[PBE+U] Ba5 Fe2 O10 Sb1 [I4/mmm]: largest local spin magnetic moment μ_spin = 4.130 Bohr magnetons
[PBEsol] MnFe2Al [I4/mmm], +2% biaxial strain in the (100) plane: largest local spin magnetic moment μ_spin = 2.225 Bohr magnetons, strain energy = 12.78 meV atom⁻¹, mean in-plane stress σ∥ (positive = tensile) = 9.045 GPa
[mBJ] ordered MnHf0.5Ti0.5O3 [R3]: largest local spin magnetic moment μ_spin = 4.589 Bohr magnetons
[PBE+U] KV4Co3O12 [R-3]: largest local spin magnetic moment μ_spin = 2.670 Bohr magnetons
[PBE] Al9 La5 Ni6 [R-3m]: largest local spin magnetic moment μ_spin = 0.000 Bohr magnetons
[PBE+U] CdMnGeO5 [C2/c]: largest local spin magnetic moment μ_spin = 3.160 Bohr magnetons
[PBE+U] Nb1 O8 Sr4 V1 [Cmmm]: largest local spin magnetic moment μ_spin = 1.790 Bohr magnetons
[AM05] Ge1 Ni2 O4 [Fd-3m]: largest local spin magnetic moment μ_spin = 1.523 Bohr magnetons [experiment: ordered moment 2.2 μB (cubic, for Ni, 4.2 K)]
[PBEsol] Ba2 La1 O6 Ru1 [R-3], P = 5 GPa: largest local spin magnetic moment μ_spin = 1.871 Bohr magnetons [experiment: Ba2 La1 O6 Ru1 (P-1) at ambient pressure: ordered moment 1.96 μB (powder, for Ru, neutron diffraction)]
[r2SCAN] Ca3 Cr1 In1 O6 [R-3c]: largest local spin magnetic moment μ_spin = 2.830 Bohr magnetons
[PBE+U] BaCrOF4 [Fdd2]: largest local spin magnetic moment μ_spin = 2.150 Bohr magnetons
[PBEsol] Ba3IrMn2O9 [R3m], -4.5% biaxial strain in the (0001) plane: largest local spin magnetic moment μ_spin = 2.150 Bohr magnetons, strain energy = 48.36 meV atom⁻¹, mean in-plane stress σ∥ (positive = tensile) = -14.22 GPa
[vdW-DF-cx] hematite (Fe2O3), AFM stacking of FM (10-10) layers: largest local spin magnetic moment μ_spin = 3.499 Bohr magnetons, energy difference E − E(FM start) = 28.97 meV per Fe atom [experiment: Fe2O3 (α, corundum, R-3c): ordered moment 5 μB (for Fe, approximate, neutron diffraction)]
[PBE] Cu1 Mn1 Rb1 S2 [I-4m2]: largest local spin magnetic moment μ_spin = 4.119 Bohr magnetons
[PBE] Cd2 Mn1 Te4 Zn1 [Cm], +2% [100] uniaxial strain: largest local spin magnetic moment μ_spin = 4.789 Bohr magnetons, strain energy = 2.088 meV atom⁻¹, longitudinal stress in uniaxial tension (+) or compression (−) = 0.959 GPa
[PBE] Mn6PAs3 [Cmc21]: largest local spin magnetic moment μ_spin = 2.970 Bohr magnetons
[LDA] Cr2 F6 K1 Tl1 [Fm-3m], +3% biaxial strain parallel to (001): largest local spin magnetic moment μ_spin = 3.122 Bohr magnetons
[r2SCAN] Ca3Fe2O5 [Immm]: largest local spin magnetic moment μ_spin = 3.530 Bohr magnetons
[PBE+U] Cr6 O16 Sr4 Te1 [C2]: largest local spin magnetic moment μ_spin = 2.860 Bohr magnetons
[BLYP] Al1 Fe1 La2 O6 [P4/mmm], P = 20 GPa (remark: doubtful): largest local spin magnetic moment μ_spin = 1.363 Bohr magnetons
[PBEsol] Fe2 Si1 [P63/mmc]: largest local spin magnetic moment μ_spin = 2.027 Bohr magnetons
[PW91] Al1 Bi2 Fe1 O6 [R3], +3% [0001] uniaxial strain: largest local spin magnetic moment μ_spin = 3.879 Bohr magnetons
[r2SCAN] TiMn3P4O16 [Pm]: largest local spin magnetic moment μ_spin = 4.480 Bohr magnetons
[vdW-DF-C09] FeCoF4 [Cmmm], -1.6% uniaxial strain along [010]: largest local spin magnetic moment μ_spin = 3.726 Bohr magnetons